monoclinic Cl3Y2 (C2/m) was studied in AM05 (remark: doubtful), where its CBM effective mass equals 1.47 m_e.

SrTiO3 (Imma) was studied in LDA, where its CBM effective mass equals 0.53 m_e. Measurements on SrTiO3 (Pm-3m) find an electron mass of 1.5 mₑ (a cyclotron mass, at a low temperature, by quantum oscillations, on electron-doped single crystals).

Within TASK, cubic CaCo2O4 (Fd-3m) is found to have a CBM effective mass of 1.79 m_e.

trigonal GeSi5 (P3m1) (-1% uniaxial strain along [0001]) was studied in GFN1-xTB (tight binding), where its CBM effective mass equals 0.32 m_e.

rhombohedral Na2O6SbTa (R-3) was studied in r2SCAN, where its CBM effective mass equals 0.45 m_e.

tetragonal KNaO6Ta2 (P4/mmm) was studied in PW91 (remark: doubtful), where its CBM effective mass equals 0.41 m_e.

Within PBEsol, trigonal F6K2Ti (P-3m1) (+4.5% shear strain between [11-20] and [1-100]) (remark: doubtful) is found to have a CBM effective mass of 9.16 m_e.

2H-SSeW was studied in r2SCAN, where its CBM effective mass equals 0.47 m_e.

Within PBEsol, monoclinic ordered AlP0.875As0.125 (Cm) (remark: doubtful) is found to have a CBM effective mass of 0.20 m_e.

monoclinic Al3In2N8Sc3 (Cm) (Cm order with 67% unlike pairs) was studied in LDA (remark: doubtful), where its CBM effective mass equals 1.24 m_e.

monoclinic ordered Hf0.5Zr0.5O2 (Pc) was studied in rSCAN (remark: doubtful), where its CBM effective mass equals 1.98 m_e.

Within mBJ, orthorhombic KLaO6Ti2 (Pmm2) is found to have a CBM effective mass of 1.03 m_e.